C9H10Br2O (P-1): calculated and measured properties

### Volume
| source | value | notes |
|---|---|---|
| r2SCAN+rVV10 | 10.76 Å³/atom | calculated |
| expt. | 11.26 Å³/atom | 150 K, diffraction |